DFT results

When PtRuTa2 in No. 65 (+1.6% [001] uniaxial strain, lateral dimensions fixed) is calculated with r2SCAN, the DOS near E_F (about ±0.2 eV) is 0.512 states/eV per atom, the E_strained − E_unstrained is 4.253 meV per atom and the applied uniaxial stress (σ > 0 for tension) is 5.399 GPa. We ran r2SCAN on AlBa2BrO3 in No. 129 and found that its volume is 19 Å³ per atom. We ran r2SCAN+rVV10 on CN3Nb4Ru4 in No. 2 and found that its DOS near E_F (about ±0.4 eV) is 0.572 states/eV per atom and its E − E(I4mm ordering) is -7.246 meV per atom. We ran r2SCAN+rVV10 on Ba2InP2 in No. 36 ((001) in-plane biaxial strain of +1.5%) (remark: doubtful) and found that its DOS near E_F (about ±0.2 eV) is 0.294 states/eV per atom. When CdCuNaS2 in No. 156 is calculated with HSE06, the lattice parameter a is 3.994 Å, the c-axis lattice parameter is 7.372 Å, the ρ is 4.289 g cm⁻³, the average nearest-neighbor distance is 2.528 Å, the min. Cd–1NN distance is 2.542 Å and the longest Cd–X distance (X = first-shell neighbor) is 2.563 Å. We ran SevenNet-0 (machine-learned potential) on Ba2Lu2S5 in No. 46 (remark: without LO-TO splitting) and found that its highest phonon wavenumber at q = 0 (without LO–TO splitting) is 354 cm^-1. When ZrPt2In in P4/mmm is calculated with r2SCAN+SOC, the DOS near E_F (about ±0.4 eV) is 0.633 states/eV per atom. When orthorhombic tridymite (O2Si) in No. 20 is calculated with HSE06, the CBM effective mass is 0.56 m0. Experiment gives O2Si (amorphous) an electron mass of 0.5 m_e (film, tunnelling effective mass, thermally grown thin oxide, Fowler-Nordheim tunnelling). When AgTi4 in No. 166 is calculated with MACE-MPA-0 (machine-learned potential), the formation energy from the elements is 0.1 eV per atom. When Au2Fe3 in No. 123 is calculated with MACE-MPA-0 (machine-learned potential) (remark: without LO-TO splitting), the highest phonon wavenumber at q = 0 (without LO–TO splitting) is 211 cm^-1. When S2Sc3Te2 in No. 12 is calculated with MACE-MPA-0 (machine-learned potential), the formation energy from the elements is -1.6 eV per atom. When InNa4S8ScY2 in No. 12 is calculated with PBEsol, the volume is 21 Å³ per atom. We ran r2SCAN on N2Sc3Y in No. 194 ((0001) in-plane biaxial strain of +1.2%) and found that its volume is 17 Å³ per atom. When ordered HgSe0.2Te0.8 in No. 119 is calculated with r2SCAN, the ρ is 7.696 g cm⁻³, the average nearest-neighbor distance is 2.804 Å, the lattice parameter a is 4.612 Å, the c-axis lattice parameter is 32.31 Å and the average distance from the Hg site to its 4 nearest neighbors is 2.816 Å. When Cu4KS3 in No. 123 is calculated with HSE06, the calculated band gap is 0.0 eV. As measured, it has a band gap of 0 eV (metallic, no gap). When Pd6Si in No. 123 is calculated with PBEsol, the ρ is 10.71 g cm⁻³, the average nearest-neighbor distance is 2.503 Å, the lattice parameter a is 3.890 Å, the c-axis lattice parameter is 6.829 Å and the Pd-site bond distance averaged over the first neighbor shell is 2.684 Å. When ordered Ba0.5Sr0.5F in No. 166 is calculated with HSE06, the calculated band gap is 0.0 eV. When ordered Zn0.6Cd0.2Hg0.2Se0.2Te0.8 in No. 6 (uniaxial strain ε = -1.5% along [010]) is calculated with r2SCAN, the E_strained − E_unstrained is 1.123 meV per atom and the applied uniaxial stress (σ > 0 for tension) is -0.763 GPa. We ran PBEsol+DMFT on RbMoBr6 in R-3m and found that its highest long-lived on-site d-electron moment in the paramagnetic (PM) phase is 0.983 μB, its largest instantaneous d-shell magnetic moment is 1.901 μB and its ratio of the quasiparticle effective mass to the band mass is 1.741. We ran PBEsol on KTlCdSnSe4 in I222 (on the lattice of KTlCdSnTe4) and found that its calculated minimum direct band gap is 1.897 eV. When tetragonal Br3CsPb (uniaxial strain ε = -2% along [100]) is calculated with PET-MAD-S 1.6 (machine-learned potential), the E_strained − E_unstrained is 0.932 meV per atom and the applied uniaxial stress (σ > 0 for tension) is -0.355 GPa. When CdZrSi2O7 in C2 is calculated with HSE06, the volume is 12 Å³ per atom. We ran PET-MAD-S 1.6+D3(BJ) (machine-learned potential) on CdCsLaSe3 in No. 63 and found that its formation energy from the elements is -1.7 eV per atom. When ordered Sr0.5Ca0.5Sb2O4 in No. 8 is calculated with rev-vdW-DF2, the formation energy from the elements is -2.0 eV per atom. When LuAlB2O6 in R-3 is calculated with SevenNet-0 (machine-learned potential), the G_Hill is 85.00 GPa, the Hill-averaged Young's modulus is 217.7 GPa, the elastic stiffness coefficient c11 is 351.8 GPa, the elastic stiffness coefficient c12 is 120.0 GPa, the elastic stiffness coefficient c13 is 93.60 GPa and the elastic stiffness coefficient c33 is 217.2 GPa. We ran MACE-MPA-0 (machine-learned potential) on Ag2Cu3Ru in No. 156 and found that its G_Hill is 44.46 GPa, its Hill-averaged Young's modulus is 119.4 GPa, its elastic stiffness coefficient c11 is 207.7 GPa, its elastic stiffness coefficient c12 is 119.0 GPa, its elastic stiffness coefficient c13 is 73.19 GPa and its elastic stiffness coefficient c33 is 197.6 GPa. We ran PBEsol on CoRu3 in No. 25 and found that its net magnetic moment μ is 0.1 μB per atom. We ran CHGNet 0.3.0+D3(BJ) (machine-learned potential) on langasite-type Al3NbO14Si2Sr3 and found that its K_0 is 95 GPa. When CoPtAg2Al4 in P4mm is calculated with r2SCAN (remark: doubtful: the run may have ended in a false, metastable or unconverged electronic or spin state), the DOS near E_F (about ±0.2 eV) is 0.448 states/eV per atom and the max. atomic spin moment m_s is 0.001 μB. We ran PBEsol on C4CrHfNb2 in No. 12 and found that its ρ is 8.971 g cm⁻³, its average nearest-neighbor distance is 2.167 Å, its lattice parameter a is 10.28 Å, its unit-cell parameter b is 3.143 Å, its c-axis lattice parameter is 5.399 Å and its lattice parameter β (conventional cell) is 99.68 °. We ran WC on FeGe2 in No. 123 (ferromagnetic (100) sheets with alternating magnetization) and found that its net magnetic moment μ is 0.0 μB per atom. When Hf4Pd2AgAu5 in I4mm (I4mm order with 40% unlike pairs) is calculated with PBEsol, the DOS near E_F (about ±0.4 eV) is 0.328 states/eV per atom.